Within r²SCAN, orthorhombic Y2PtCuAl4 (Amm2) (at the lattice parameters of Sc2PtCuAl4) is found to have a room-temperature resistivity of 20.3 μΩ cm.
Within r²SCAN, Ti3Pt4 (I4/mmm) (on the lattice of Ti3Cu4) is found to have a density of states N(E) averaged over approximately EF ± 0.2 eV of 0.719 states/eV per atom.
tetradymite-type Sb2SeTe2 was studied in evGW0@r2SCAN, where its calculated minimum direct band gap equals 0.313 eV. In the lab, it shows a band gap of 0.34 eV (296 K, optical transmission).
brownmillerite Ca2Al2O5 was studied in MS1, where its formation energy equals -3.17 eV per atom. Measurements on Ca2Al2O5 (phase not stated) find a formation enthalpy of -704 kcal/mol, or -3.39 eV/atom (298 K).
Within r²SCAN, rhombohedral AsGa2Al2N5 (R3m) is found to have a density of states N(E) averaged over approximately EF ± 0.2 eV of 0.470 states/eV per atom.
trigonal Rh4S3OCl4 (P3m1) was studied in LDA, where its effective mass of electrons equals 1.21 m_e.
tetragonal WNiIrRh (I-4m2) was studied in PET-OMat-S (machine-learned potential), where its lowest optical phonon frequency at Γ (imaginary shown as negative) equals 128.3 1/cm.
Mg5S2Se3 (Imm2) was studied in mBJ, where its effective mass of electrons equals 0.30 m_e.
Within HSE, monoclinic Cd2ZnSe3 (Cm) is found to have a calculated band gap of 1.58 eV. Experiment gives Cd2ZnSe3 (alloy, P63mc) a band gap of 1.99 eV (295 K, photoluminescence).
Within HSE, hexagonal KInO2 (P63/mmc) (under biaxial strain of +2% in the (11-20) plane, other dimensions fixed) is found to have a lowest optical phonon frequency at Γ (imaginary shown as negative) of 45.58 1/cm.
Within GGA-PBEsol, CsCaInBr2Cl4 (C2) is found to have a V/N of 35.8 A^3/atom.
Within GGA-PBEsol, pyrite-type GeN2 (Pa-3) (under 10 GPa) is found to have a lowest optical phonon frequency at Γ (imaginary shown as negative) of 224.5 1/cm, a relative permittivity εr (electronic contribution, averaged over directions) of 7.049, a long-wavelength refractive index n∞ averaged over polarisation directions of 2.655 and an optical anisotropy Δn (ne − no) of 0.000.
tetragonal Co4Ga3Ge (P4/mmm) was studied in r2SCAN+rVV10, where its density of states N(E) averaged over approximately EF ± 0.2 eV equals 0.385 states/eV per atom, its DOS spin polarization near EF equals 29.39 % and its highest spin moment of any atom equals 0.769 μB.
Ga3AlPN3 (Pm) (+1.6% uniaxial strain along [100], other dimensions held) was studied in BLYP, where its calculated band gap equals 0.00 eV.
Within r²SCAN, orthorhombic Nb2MoO8 (Cmm2) is found to have a formation energy of -2.57 eV per atom.
Within LDA, SrCaAgBi (F-43m) (remark: without LO-TO splitting) is found to have a maximum zone-center phonon frequency (no LO-TO splitting) of 151 1/cm.
tetragonal ZrMg2Ga (I4/mmm) (at the lattice parameters of ZrIn2Ga) was studied in HSEsol, where its lowest optical phonon frequency at Γ (imaginary shown as negative) equals 120.5 1/cm.
Within r²SCAN, CdZn5Se6 (P3m1) is found to have a V/N of 23.7 A^3/atom.
Within WC, LaPt2ZnSi2 (P-3m1) is found to have a density of states N(E) averaged over approximately EF ± 0.2 eV of 0.462 states/eV per atom.
Within revTPSS, TlCu3S2 (P-3m1) (remark: doubtful: it includes the strain energy of another functional's geometry) is found to have a formation energy of -0.08 eV per atom. Experimentally, TlCu3S2 (C2/m) has a formation enthalpy of -145.8 kJ/mol (298 K, EMF).
trigonal ordered TaMo0.5W0.5C (P3m1) was studied in r²SCAN, where its V/N equals 13.1 A^3/atom.
Sr3AsClBr2 (P4/mmm) was studied in LAK, where its V/N equals 34.6 A^3/atom.
tetragonal Sc2FePd (P4/mmm) was studied in r²SCAN, where its V/N equals 16.3 A^3/atom.
c-Zr3N4 (under biaxial strain of +2% in the (001) plane, other dimensions fixed) was studied in r²SCAN, where its lowest optical phonon frequency at Γ (imaginary shown as negative) equals 110.5 1/cm.
Within HSE06+D3(BJ), monoclinic ZrVS4 (Cm) is found to have a bulk modulus B0 of 49 GPa.
orthorhombic ordered ZnS0.4Se0.4Te0.2 (Imm2) was studied in GGA-PBEsol (remark: doubtful), where its relative permittivity εr (electronic contribution, averaged over directions) equals 7.329, its mean phonon thermal conductivity κph at a temperature of 300 K equals 10.46 W/(m K), its Tr(κL)/3 at room temperature with zero isotopic mass variance equals 10.83 W/(m K) and its long-wavelength refractive index n∞ averaged over polarisation directions equals 2.707.
monoclinic Ba2SnF8 (C2/m) was studied in GGA-PBEsol, where its G_Hill equals 13.49 GPa, its Young's modulus (Voigt–Reuss–Hill average) equals 37.02 GPa, its frequency of the highest optical mode at Γ in the computed cell equals 577.6 1/cm, its νH equals 0.372, its longitudinal sound velocity vl (polycrystalline) equals 3.819 km/s and its transverse elastic wave velocity in the polycrystal equals 1.723 km/s.
cubic FrCdCl3 (Pm-3m) (strained +0.75% in shear between [110] and [001]) was studied in GGA-PBEsol (remark: without LO-TO splitting), where its maximum zone-center phonon frequency (no LO-TO splitting) equals 228 1/cm.
Within HISS, trigonal Ga2AlN3 (P31m) is found to have a calculated minimum direct band gap of 4.811 eV. Experiment gives Ga2AlN3 (alloy, P63mc) a band gap of 4.09 eV (film, photoluminescence peak).
Within HSE, cubic Ti2WPt (Fm-3m) (at the lattice parameters of Ti2WCu) is found to have a calculated band gap of 0.00 eV.
orthorhombic Ga2AlN2P (Imm2) was studied in rMGGAC, where its harmonic mean of the directional hole effective masses equals 0.455 m_e.
trigonal Y3PdAg2 (P-3m1) (at the lattice parameters of Y3PdZn2) was studied in GGA-PBEsol, where its calculated band gap equals 0.00 eV.